First-principles data

Within HSE, CaGa2Se2Te2 (Cccm) is found to have a calculated smallest direct gap of 1.941 eV.
wurtzite InP was studied in r²SCAN, where its calculated smallest direct gap equals 1.107 eV. Measurements on InP (P63mc) find a band gap of 1.42 eV (nanostructure, 300 K, photoluminescence).
Within mBJ, AgInC₄N₄ (P4̄3m) (under 6 GPa) is found to have a calculated smallest direct gap of 4.511 eV.
Within vdW-DF-C09, B3 MgSe (-1.6% biaxial strain parallel to (001)) is found to have a calculated smallest direct gap of 2.743 eV. When unstrained MgSe (zincblende, F-43m) is measured, the band gap is 4.0 eV.